When half-Heusler ZrCoSb (in the unit cell of ZrCoBi) is calculated with r²SCAN, the directionally averaged hole effective mass (harmonic mean) is 1.251 mₑ and the maximum atom-resolved spin moment is 0.000 μ_B.
We ran WC on diamond (C) (+1.6% equibiaxial strain in (001), other strain components zero) and found that its directionally averaged hole effective mass (harmonic mean) is 0.340 mₑ, its elastic strain energy is 10.36 meV/atom and its mean in-plane normal stress in the tension-positive convention is 17.48 GPa. Experimentally, C (diamond, Fd-3m) has a hole mass of 1.1 m_e (single crystal, effective mass from Hall data, natural p-type, Hall measurements).
We ran GLLB-SC on zinc-blende GaAs (-1.5% [001] uniaxial strain) and found that its directionally averaged hole effective mass (harmonic mean) is 0.093 mₑ. In the lab, unstrained GaAs (F-43m) shows a hole mass of 0.5 m_e (averaged).
When cubic BAs (space group F$\bar{4}$3m, No. 216) (+4.5% [111] uniaxial strain) is calculated with PBEsol, the directionally averaged hole effective mass (harmonic mean) is 0.241 mₑ, the Voigt–Reuss–Hill shear modulus is 121.4 GPa, the E$_{VRH}$ is 271.9 GPa, the elastic strain energy is 26.26 meV/atom and the uniaxial normal stress (compression negative) is 13.40 GPa. When unstrained BAs (cubic, F-43m) is measured, the Young's modulus is 388 GPa (single crystal). When unstrained BAs (zincblende, F-43m) is measured, the shear modulus is 128 GPa (single crystal, averaged).
When NaCl-type CsBr is calculated with r²SCAN (remark: doubtful), the directionally averaged hole effective mass (harmonic mean) is 1.655 mₑ.
When hexagonal NaNbS$_2$ (space group P6$_3$/mmc, No. 194) is calculated with PBEsol, the directionally averaged hole effective mass (harmonic mean) is 0.637 mₑ.
When cubic K$_3$AuO (space group Pm$\bar{3}$m, No. 221) is calculated with PBEsol (remark: doubtful), the directionally averaged hole effective mass (harmonic mean) is 1.977 mₑ.
We ran LDA on tetragonal InAl$_2$N$_3$ (space group I$\bar{4}$m2, No. 119) and found that its directionally averaged hole effective mass (harmonic mean) is 0.515 mₑ.
We ran optB88-vdW on wurtzite AlN (space group P6$_3$mc, No. 186) and found that its directionally averaged hole effective mass (harmonic mean) is 0.696 mₑ.
When cubic B$_4$PN$_3$ (space group P$\bar{4}$3m, No. 215) is calculated with GFN1-xTB (tight binding), the directionally averaged hole effective mass (harmonic mean) is 0.557 mₑ, the Voigt–Reuss–Hill shear modulus is 240.7 GPa, the E$_{VRH}$ is 566.7 GPa, the maximum phonon frequency at Γ (simulation cell) is 1081 cm⁻¹, the mixing energy relative to BP and BN in the F$\bar{4}$3m structure is 416.8 meV/atom and the Voigt-Reuss-Hill Poisson ratio ν$_{VRH}$ is 0.177.
We ran PBE on wurtzite ZnO (space group P6$_3$mc, No. 186) and found that its directionally averaged hole effective mass (harmonic mean) is 0.405 mₑ. In the lab, ZnO (P63mc) shows a hole mass of 0.59 m_e (overall value).
We ran PBEsol on half-Heusler TiCoSb (space group F$\bar{4}$3m, No. 216) (biaxially strained by +2.4% in the (001) plane) and found that its directionally averaged hole effective mass (harmonic mean) is 0.730 mₑ, its elastic strain energy is 17.30 meV/atom and its mean in-plane normal stress in the tension-positive convention is 6.977 GPa. Measurements on unstrained TiCoSb (half-Heusler C1b, F-43m) find a hole mass of 1.9 m_e (single crystal, heavy holes, ARPES).
We ran PBE+D3 on 2H-SnS$_2$ (space group P$\bar{3}$m1, No. 164) (biaxially strained by -1% in the (0001) plane) and found that its directionally averaged hole effective mass (harmonic mean) is 0.765 mₑ.
We ran PBE on rhombohedral PbCdSe$_2$ (space group R$\bar{3}$m, No. 166) and found that its directionally averaged hole effective mass (harmonic mean) is 0.454 mₑ, its Voigt–Reuss–Hill shear modulus is 21.34 GPa, its E$_{VRH}$ is 56.52 GPa, its elastic tensor component C$_{11}$ is 80.74 GPa, its elastic tensor component C$_{12}$ is 40.72 GPa and its elastic tensor component C$_{13}$ is 40.32 GPa.
We ran PBE on tetragonal Ga$_2$AlAs$_3$ (space group I$\bar{4}$m2, No. 119) (+2.25% [100] uniaxial strain) and found that its directionally averaged hole effective mass (harmonic mean) is 0.124 mₑ.
We ran PBE on zinc-blende InP (space group F$\bar{4}$3m, No. 216) (under 2 GPa pressure) and found that its directionally averaged hole effective mass (harmonic mean) is 0.148 mₑ. Experiment gives InP (F-43m) at ambient pressure a hole mass of 0.4 m_e (298 K).
We ran mBJ on tetragonal ordered Sc$_{0.5}$Al$_{0.5}$N (space group P4/mmm, No. 123) and found that its directionally averaged hole effective mass (harmonic mean) is 0.381 mₑ.
We ran LDA (VWN) on hexagonal LiBaAs (space group P$\bar{6}$m2, No. 187) and found that its directionally averaged hole effective mass (harmonic mean) is 0.134 mₑ.
We ran PBE on rock-salt SrS and found that its directionally averaged hole effective mass (harmonic mean) is 0.526 mₑ.
When TiNiGe half-Heusler (under 3 GPa pressure) is calculated with PBEsol, the directionally averaged hole effective mass (harmonic mean) is 0.879 mₑ.
We ran rSCAN on HfSiC2 (space group R3m) (remark: doubtful) and found that its directionally averaged hole effective mass (harmonic mean) is 1.334 mₑ.
We ran PW91 on zinc-blende CdSe (ε = -2.4% along [001], all other strain components zero) and found that its directionally averaged hole effective mass (harmonic mean) is 0.138 mₑ, its elastic strain energy is 3.608 meV/atom and its uniaxial normal stress (compression negative) is -1.395 GPa. When unstrained CdSe (P63mc) is measured, the hole mass is 0.6 m_e (density-of-states).
We ran PBE on NaI (space group Fm-3m) and found that its directionally averaged hole effective mass (harmonic mean) is 0.814 mₑ, its Voigt–Reuss–Hill shear modulus is 8.33 GPa, its E$_{VRH}$ is 21.11 GPa, its elastic tensor component C$_{11}$ is 29.58 GPa and its elastic tensor component C$_{12}$ is 7.92 GPa. As measured, it has a shear modulus of 8.4 GPa, a Young's modulus of 21.85 GPa (NaCl structure, polycrystal, 298 K, Voigt-Reuss-Hill average of single-crystal constants, from single-crystal elastic constants), a C11 of 30.35 GPa (NaCl type, single crystal, 298 K, adiabatic) and a C12 of 9.12 GPa (single crystal, 300 K).
When Ca3NSb (space group Pm-3m) is calculated with r²SCAN, the directionally averaged hole effective mass (harmonic mean) is 0.210 mₑ.
When trigonal ordered Cd$_{0.5}$Zn$_{0.5}$S (space group P3m1, No. 156) is calculated with PBEsol, the directionally averaged hole effective mass (harmonic mean) is 0.383 mₑ, the Voigt–Reuss–Hill shear modulus is 23.02 GPa, the E$_{VRH}$ is 62.09 GPa, the elastic tensor component C$_{11}$ is 96.33 GPa and the elastic tensor component C$_{12}$ is 52.98 GPa.
We ran LDA on wurtzite BP and found that its directionally averaged hole effective mass (harmonic mean) is 0.368 mₑ.
We ran PBE on trigonal YScGaN$_3$ (space group P3m1, No. 156) and found that its directionally averaged hole effective mass (harmonic mean) is 0.635 mₑ.
We ran r²SCAN on perovskite KMgF$_3$ (space group Pm$\bar{3}$m, No. 221) (remark: doubtful) and found that its directionally averaged hole effective mass (harmonic mean) is 2.503 mₑ.
When tetragonal ordered Mg$_{0.5}$Zn$_{0.5}$O (space group P4/mmm, No. 123) (sheared by +3% between the [001] and [100] axes) is calculated with AM05+U (remark: doubtful), the directionally averaged hole effective mass (harmonic mean) is 0.800 mₑ.
We ran PBE on cubic LiF (space group Fm$\bar{3}$m, No. 225) (remark: doubtful) and found that its directionally averaged hole effective mass (harmonic mean) is 2.415 mₑ.
When clausthalite (PbSe) (biaxially strained by +0.75% in the (001) plane) is calculated with PBEsol (remark: doubtful: the gap is so narrow that the bands may be inverted), the directionally averaged hole effective mass (harmonic mean) is 0.096 mₑ. In the lab, unstrained PbSe (Fm-3m) shows a hole mass of 0.34 m_e (300 K).
When trigonal SrGaSiH (space group P3m1, No. 156) (biaxially strained by -1% in the (0001) plane) is calculated with PBEsol (remark: doubtful), the directionally averaged hole effective mass (harmonic mean) is 0.589 mₑ.